First-principles data

| Crystal | Space group | Case | observed | Method | Remark | Result |
|---|---|---|---|---|---|---|
| HfSnO4 | P-421m | - | - | DFT (PBEsol) | doubtful: two programs disagree under PBEsol | mean lattice thermal conductivity at 300 K 18.39 W/(m K); lattice thermal conductivity along the c axis at 300 K 22.10 W/(m K); mean lattice thermal conductivity at 300 K with a single isotope of each element 18.63 W/(m K) |
| fluorite-type SrCl2 | Fm-3m | +2.4% biaxial strain in the (111) plane | unstrained SrCl2 (Fm-3m): thermal conductivity 2.11 W/(m K) (ceramic, 300 K, hot-pressed, impure, corrected for 3 vol% TiO2 opacifier), thermal conductivity 2.3 W/(m K) (300 K) | PET-OMat-S+D3(BJ) (machine-learned potential) | - | mean lattice thermal conductivity at 300 K 1.949 W/(m K); lattice thermal conductivity across the c axis at 300 K 1.854 W/(m K); lattice thermal conductivity along the c axis at 300 K 2.140 W/(m K); mean lattice thermal conductivity at 300 K with a single isotope of each element 1.957 W/(m K) |
| CuLuSe2 | Pnma | - | - | PET-OMat-S (machine-learned potential) | - | mean lattice thermal conductivity at 300 K 0.987 W/(m K); mean lattice thermal conductivity at 300 K with a single isotope of each element 0.988 W/(m K) |
| In3P2As | P3m1 | - | - | PET-OMAD-S (machine-learned potential) | - | mean lattice thermal conductivity at 300 K 26.53 W/(m K); lattice thermal conductivity across the c axis at 300 K 27.18 W/(m K); lattice thermal conductivity along the c axis at 300 K 25.23 W/(m K); mean lattice thermal conductivity at 300 K with a single isotope of each element 26.61 W/(m K) |
| LiTaIrGa | F-43m | - | - | r2SCAN meta-GGA | - | mean lattice thermal conductivity at 300 K 26.54 W/(m K); mean lattice thermal conductivity at 300 K with a single isotope of each element 27.25 W/(m K) |
| Mg2SeS | P4/mmm | 1/1 superlattice | - | DFT (PBEsol) | - | mean lattice thermal conductivity at 300 K 7.857 W/(m K); lattice thermal conductivity across the c axis at 300 K 8.277 W/(m K); lattice thermal conductivity along the c axis at 300 K 7.017 W/(m K); mean lattice thermal conductivity at 300 K with a single isotope of each element 8.053 W/(m K) |
| B2AsSb | P-4m2 | +3% shear deformation between [100] and [001] | - | PET-OMat-S (machine-learned potential) | - | mean lattice thermal conductivity at 300 K 242.9 W/(m K); lattice thermal conductivity across the c axis at 300 K 277.4 W/(m K); lattice thermal conductivity along the c axis at 300 K 173.9 W/(m K); mean lattice thermal conductivity at 300 K with a single isotope of each element 305.1 W/(m K) |
| B8 barium oxide | - | - | BaO (Fm-3m): thermal conductivity 3 W/(m K) (ceramic, 298 K), thermal conductivity 2.3 W/(m K) (300 K) | r2SCAN meta-GGA | - | mean lattice thermal conductivity at 300 K 4.719 W/(m K); lattice thermal conductivity across the c axis at 300 K 4.443 W/(m K); lattice thermal conductivity along the c axis at 300 K 5.271 W/(m K); mean lattice thermal conductivity at 300 K with a single isotope of each element 4.731 W/(m K) |
| Mg2STe | P3m1 | - | - | PET-OMAD-S (machine-learned potential) | - | mean lattice thermal conductivity at 300 K 7.945 W/(m K); lattice thermal conductivity across the c axis at 300 K 8.523 W/(m K); lattice thermal conductivity along the c axis at 300 K 6.790 W/(m K); mean lattice thermal conductivity at 300 K with a single isotope of each element 8.228 W/(m K) |
| Al3PAs2 | Imm2 | under biaxial strain of +1.5% in the (001) plane | - | PET-OMat-S (machine-learned potential) | - | mean lattice thermal conductivity at 300 K 42.24 W/(m K); mean lattice thermal conductivity at 300 K with a single isotope of each element 42.24 W/(m K) |
| karrooite (magnesium dititanate) | Cmcm | - | - | PET-MAD-S 1.6 (machine-learned potential) | - | mean lattice thermal conductivity at 300 K 7.788 W/(m K); mean lattice thermal conductivity at 300 K with a single isotope of each element 7.820 W/(m K) |
| ZnMg3Se4 | R-3m | - | - | r2SCAN meta-GGA | - | mean lattice thermal conductivity at 300 K 1.290 W/(m K); lattice thermal conductivity across the c axis at 300 K 1.371 W/(m K); lattice thermal conductivity along the c axis at 300 K 1.126 W/(m K); mean lattice thermal conductivity at 300 K with a single isotope of each element 1.298 W/(m K) |
| Ga3InN4 | Amm2 | - | In0.25Ga0.75N (alloy, P63mc): thermal conductivity 2.8 W/(m K) (film, 608 nm, 295 K, time-domain thermoreflectance) | PET-OMAD-S+D3(BJ) (machine-learned potential) | - | mean lattice thermal conductivity at 300 K 73.78 W/(m K); mean lattice thermal conductivity at 300 K with a single isotope of each element 80.14 W/(m K) |
| Cd2MgO3 | P-3m1 | - | - | PET-MAD-S 1.6 (machine-learned potential) | - | mean lattice thermal conductivity at 300 K 6.184 W/(m K); lattice thermal conductivity across the c axis at 300 K 6.286 W/(m K); lattice thermal conductivity along the c axis at 300 K 5.979 W/(m K); mean lattice thermal conductivity at 300 K with a single isotope of each element 6.285 W/(m K) |
| zinc-blende ZnS | F-43m | +1.5% shear strain between [110] and [001] | unstrained ZnS (F-43m): thermal conductivity 27.2 W/(m K) (298 K, multispectral-grade CVD) | r2SCAN meta-GGA | - | mean lattice thermal conductivity at 300 K 34.67 W/(m K); mean lattice thermal conductivity at 300 K with a single isotope of each element 39.05 W/(m K) |
| zinc-blende cadmium telluride | F-43m | - | thermal conductivity 6.2 W/(m K) | PET-MAD-S 1.6 (machine-learned potential) | - | mean lattice thermal conductivity at 300 K 5.809 W/(m K); mean lattice thermal conductivity at 300 K with a single isotope of each element 5.933 W/(m K) |
| Sn2Si3 | R-3m | - | - | PET-OMAD-S (machine-learned potential) | - | mean lattice thermal conductivity at 300 K 20.29 W/(m K); lattice thermal conductivity across the c axis at 300 K 23.90 W/(m K); lattice thermal conductivity along the c axis at 300 K 13.07 W/(m K); mean lattice thermal conductivity at 300 K with a single isotope of each element 21.99 W/(m K) |
| AlScYN3 | P3m1 | -1.6% uniaxial strain parallel to [1-100] | - | PET-OMAD-S (machine-learned potential) | - | mean lattice thermal conductivity at 300 K 8.630 W/(m K); lattice thermal conductivity across the c axis at 300 K 9.303 W/(m K); lattice thermal conductivity along the c axis at 300 K 7.286 W/(m K); mean lattice thermal conductivity at 300 K with a single isotope of each element 8.632 W/(m K) |
| Al3BP4 | Pmm2 | - | - | PET-MAD-S 1.6 (machine-learned potential) | - | mean lattice thermal conductivity at 300 K 56.96 W/(m K); mean lattice thermal conductivity at 300 K with a single isotope of each element 57.21 W/(m K) |
| ZnMg3O4 | P-43m | - | - | PET-OMat-S (machine-learned potential) | - | mean lattice thermal conductivity at 300 K 36.83 W/(m K); mean lattice thermal conductivity at 300 K with a single isotope of each element 39.96 W/(m K) |
| BeZn2O3 | Cmc21 | - | - | PET-OMat-S (machine-learned potential) | - | mean lattice thermal conductivity at 300 K 16.69 W/(m K); mean lattice thermal conductivity at 300 K with a single isotope of each element 17.87 W/(m K) |
| TiSn3O8 | C222 | - | - | PET-OMat-S+D3(BJ) (machine-learned potential) | - | mean lattice thermal conductivity at 300 K 9.929 W/(m K); mean lattice thermal conductivity at 300 K with a single isotope of each element 10.04 W/(m K) |
| AlGaScN3 | I4mm | pressure: 7.5 GPa | - | PET-OMat-S (machine-learned potential) | - | mean lattice thermal conductivity at 300 K 5.533 W/(m K); lattice thermal conductivity across the c axis at 300 K 6.230 W/(m K); lattice thermal conductivity along the c axis at 300 K 4.140 W/(m K); mean lattice thermal conductivity at 300 K with a single isotope of each element 5.543 W/(m K) |
| ZnSr2O3 | Imm2 | - | - | r2SCAN meta-GGA | - | mean lattice thermal conductivity at 300 K 4.963 W/(m K); mean lattice thermal conductivity at 300 K with a single isotope of each element 4.988 W/(m K) |
| Al5P4As | I-4 | pressure: 2 GPa | - | PET-OMat-S (machine-learned potential) | - | mean lattice thermal conductivity at 300 K 40.59 W/(m K); lattice thermal conductivity across the c axis at 300 K 41.07 W/(m K); lattice thermal conductivity along the c axis at 300 K 39.65 W/(m K); mean lattice thermal conductivity at 300 K with a single isotope of each element 40.59 W/(m K) |
| tantala (Ta2O5) | Pmmn | under biaxial strain of -3% in the (001) plane | Ta2O5 (phase not stated): thermal conductivity 0.2 W/(m K) (thin film coating, photothermal displacement) | r2SCAN meta-GGA | doubtful | mean lattice thermal conductivity at 300 K 5.635 W/(m K); mean lattice thermal conductivity at 300 K with a single isotope of each element 5.640 W/(m K) |
| rock-salt NaBr | Fm-3m | - | thermal conductivity 2.5 W/(m K) (298 K) | r2SCAN meta-GGA | - | mean lattice thermal conductivity at 300 K 3.259 W/(m K); mean lattice thermal conductivity at 300 K with a single isotope of each element 3.283 W/(m K) |
| zinc-blende aluminum nitride | - | - | AlN (P63mc): thermal conductivity 250 W/(m K) (ceramic) | DFT (PBEsol) | - | mean lattice thermal conductivity at 300 K 288.8 W/(m K); mean lattice thermal conductivity at 300 K with a single isotope of each element 289.3 W/(m K) |
| zinc-blende CdS | F-43m | +1% biaxial strain in the (111) plane | unstrained CdS (P63mc): thermal conductivity 20 W/(m K) (along c, 300 K); unstrained CdS (greenockite, P63mc): thermal conductivity 14 W/(m K) (in the basal plane); unstrained CdS (wurtzite, P63mc): thermal conductivity 0.16 W/(cm K), or 16 W/(m K) (298 K) | PET-MAD-S 1.6 (machine-learned potential) | - | mean lattice thermal conductivity at 300 K 16.36 W/(m K); lattice thermal conductivity across the c axis at 300 K 16.45 W/(m K); lattice thermal conductivity along the c axis at 300 K 16.18 W/(m K); mean lattice thermal conductivity at 300 K with a single isotope of each element 17.23 W/(m K) |
| zirconium dioxide (ZrO2) | P42/nmc | - | thermal conductivity 2.5 W/(m K) (tetragonal, ceramic, 293 K, Y2O3-stabilised (Y-TZP)), thermal conductivity 3 W/(m K) (tetragonal, ceramic, yttria-stabilised (Y-TZP)) | r2SCAN meta-GGA | - | mean lattice thermal conductivity at 300 K 5.316 W/(m K); lattice thermal conductivity across the c axis at 300 K 5.865 W/(m K); lattice thermal conductivity along the c axis at 300 K 4.217 W/(m K); mean lattice thermal conductivity at 300 K with a single isotope of each element 5.333 W/(m K) |
| InAlN2 | Pmn21 | - | - | PET-OMAD-S (machine-learned potential) | - | mean lattice thermal conductivity at 300 K 58.50 W/(m K); mean lattice thermal conductivity at 300 K with a single isotope of each element 58.85 W/(m K) |
| Al3Ga3InP7 | R3m | - | - | r2SCAN meta-GGA | doubtful | mean lattice thermal conductivity at 300 K 32.24 W/(m K); lattice thermal conductivity across the c axis at 300 K 39.81 W/(m K); mean lattice thermal conductivity at 300 K with a single isotope of each element 32.96 W/(m K) |